DFT results

PBEsol predicts that Ba3SrCl8 [#221] has a static dielectric constant of 7.8.

r²SCAN gives Hg4SSe2Te [#25] a density of 7.734 g/cm³, a mean distance to the nearest neighbour of 2.668 Å, a lattice constant a of 4.410 Å, a lattice constant b of 4.410 Å, a lattice constant c of 12.37 Å and a mean distance from the Hg site to its 4 nearest neighbours of 2.695 Å.

EAM (force field) gives TaWNi [#46] a shear modulus (Hill average) of 97.76 GPa, a Young's modulus (Hill average) of 256.6 GPa, a highest zone-centre vibration of the computed cell of 320.7 cm⁻¹, an energy of mixing from W2Ni and Ta2Ni in the I4/mcm structure of -16.27 meV/atom, a Poisson's ratio (Hill average) of 0.312 and a longitudinal speed of sound in a polycrystal of 4.743 km/s.

HSE06 predicts that BiTaO4 [I41/a] has a volume of 13.4 Å³/atom. Experimentally, BiTaO4 (Pnna) has a volume of 13.72 Å³/atom (diffraction).

r²SCAN predicts that B6P [#166] has a mean lattice thermal conductivity at 300 K of 200.6 W/(m K), a lattice thermal conductivity across the c axis at 300 K of 206.5 W/(m K), a lattice thermal conductivity along the c axis at 300 K of 188.8 W/(m K) and a mean lattice thermal conductivity at 300 K with a single isotope of each element of 225.8 W/(m K). In the lab, it shows a thermal conductivity of 38 W/(m K) (boron carbide type, polycrystal, 300 K) and a thermal conductivity of 0.38 W/(cm K) (rhombohedral).

BEEF-vdW gives Hf2Se [#194] a lowest optical phonon at the zone centre (negative if imaginary) of 70.76 cm⁻¹.

HSE06 gives Mg2Ge2AsP3 [#5] a calculated band gap of 2.05 eV.

PBEsol gives Cd4SSe2Te [#115] a formation energy of -0.52 eV/atom.

CHGNet 0.3.0+D3(BJ) (machine-learned potential) gives W3MoS5Se3 [#156] (+1.6% [11-20] uniaxial strain, lateral dimensions fixed) (remark: without LO-TO splitting) a highest zone-center phonon of 384 cm-1.

SevenNet-l3i5 (machine-learned potential) gives NaBiF4 [#123] a bulk modulus of 58 GPa.

optB86b-vdW predicts that Ba2YZrO6 [#12] ((001)-plane biaxial strain: +1.2%) has a density of states within about 0.2 eV of the Fermi level of 1.046 states/eV per atom.

r²SCAN gives bixbyite In2O3 [Ia-3] (+2.4% biaxial strain in the (001) plane, other dimensions held) a calculated smallest direct gap of 1.380 eV. Experimentally, unstrained In2O3 (cubic, Ia-3) has a band gap of 2.8 eV.

rSCAN gives Al2NP [#160] a formation energy of -0.85 eV/atom.

LDA predicts that PbCd5Se6 [#146] has a lowest optical phonon at the zone centre (negative if imaginary) of 27.65 cm⁻¹.

PET-OMAD-S (machine-learned potential) predicts that SrMg3Ge2 [#224] has a transverse speed of sound in a polycrystal of 2.372 km/s and an elastic Debye temperature of 266.9 K.

PET-OMat-S (machine-learned potential) gives CuZn2Al [#119] a bulk modulus of 92 GPa.

PBEsol predicts that CdSiF6 [#225] (at 16 GPa) has a static dielectric constant of 4.2.

PBEsol predicts that ScInAl2N4 [#10] (remark: doubtful) has a hole mass (harmonic mean over directions) of 0.551 m_e.

PBEsol gives BeO [F-43m] (-1.5% biaxial strain in the (001) plane) a long-wavelength refractive index (mean over directions) of 1.769 and a birefringence (extraordinary less ordinary index) of 0.006. When unstrained BeO (bromellite, P63mc) is measured, the size of the birefringence is 0.015 (at 589 nm). When unstrained BeO (hexagonal, P63mc) is measured, the refractive index is 1.719 (293 K).

GW (G₀W₀@PBE) gives GaBP2 [#115] a calculated smallest direct gap of 1.440 eV.

vdW-DF-cx predicts that AlB [R-3m] has a density of states within about 0.2 eV of the Fermi level of 0.193 states/eV per atom and a mean Fermi velocity of 13.01 10⁵ m/s.

revTPSS predicts that Sr3ZnN2O [#123] (remark: doubtful) has an electron effective mass of 0.30 m_e.

r²SCAN predicts that Pb3S2Se [Cmcm] has a volume of 27.7 Å³/atom.

r²SCAN+D3(BJ) predicts that TeSe2 [C2] (-2.25% biaxial strain in the (010) plane, other dimensions held) (remark: doubtful: two programs disagree under rev-vdW-DF2) has a calculated smallest direct gap of 0.937 eV.

r²SCAN predicts that Ti3Mo3Ge2Si [#189] (uniaxially strained by +1% along [0001]) has a density of states within about 0.2 eV of the Fermi level of 0.799 states/eV per atom, an energy relative to the unstrained cell of 1.038 meV/atom and a uniaxial stress, positive in tension of 2.077 GPa.

vdW-DF-C09 predicts that YScAsTe [#160] has a volume of 24.3 Å³/atom.

r²SCAN predicts that LuCuGe [#186] has a density of states within about 0.2 eV of the Fermi level of 0.118 states/eV per atom.

PBEsol gives Ge2Pb5C [#25] (remark: without LO-TO splitting) a highest zone-center phonon of 652 cm-1.

r²SCAN gives Sc3Ir2In [#123] a density of states within about 0.2 eV of the Fermi level of 0.339 states/eV per atom, a Drude plasma energy (mean over directions) of 3.727 eV, a Drude plasma energy (in the basal plane) of 3.430 eV, a Drude plasma energy (along c) of 4.260 eV, a resistivity times mean free path, ρλ (mean over directions) of 21.42 10⁻¹⁶ Ω m² and a resistivity times mean free path, ρλ (in the basal plane) of 26.40 10⁻¹⁶ Ω m².

SevenNet-l3i5 (machine-learned potential) gives CuAu2 [C2/m] (remark: without LO-TO splitting) a highest zone-center phonon of 159 cm-1.

HSE06 gives In2GaP2Sb [#119] a calculated band gap of 0.78 eV.

PBEsol predicts that In2B3N5 [#119] (at 2 GPa) (remark: without LO-TO splitting) has a highest zone-center phonon of 1027 cm-1.